1. CsMgSbBr6 [P312], at 3 GPa: HISS (remark: without LO-TO splitting) highest-frequency Γ mode without LO–TO splitting 273 cm^-1
2. RbScF2BrCl [I4/mmm]: DFT (PBEsol) hole effective mass (harmonic mean over directions) 1.466 mₑ, arithmetic mean of the Voigt and Reuss shear moduli 21.18 GPa, E_Hill 54.50 GPa, highest zone-center phonon frequency of the computed cell 559.1 cm^-1, alloy formation enthalpy from the P4/mmm parent compounds RbScF2Cl2 and RbScF2Br2 4.949 meV/atom, Hill-averaged Poisson ratio 0.286
3. silver copper titanium telluride (Ag2Cu2TiTe4) [I-42m, No. 121], under biaxial strain of +0.75% in the (001) plane: DFT (PBEsol) lowest zone-center optical phonon frequency (negative if imaginary) 47.28 cm^-1
4. KRbSrZn2Se4 [Cm, No. 8]: SevenNet-l3i5+D3(BJ) (machine-learned potential) atomic volume 28.2 Å3/atom
5. LuIr intermetallic [P6_3/mmc, No. 194], uniaxial strain ∥ [0001]: -2.4%: r2SCAN+D3(BJ)+SOC atomic volume 21.3 Å3/atom [observed: unstrained LuIr (Pm-3m): volume 18.50 Å³/atom (diffraction)]
6. PbAt2 [P6_3mc, No. 186]: r2SCAN+rVV10 hole effective mass (harmonic mean over directions) 0.546 mₑ
7. AgAl2AsSe2 [I-4m2, No. 119]: HSE06 hybrid DFT atomic volume 24.2 Å3/atom
8. rhodium vanadium oxide (RhVO4) [I4_1md, No. 109], lattice fixed to that of RhTaO4: r2SCAN meta-GGA theoretical E_g 0.36 eV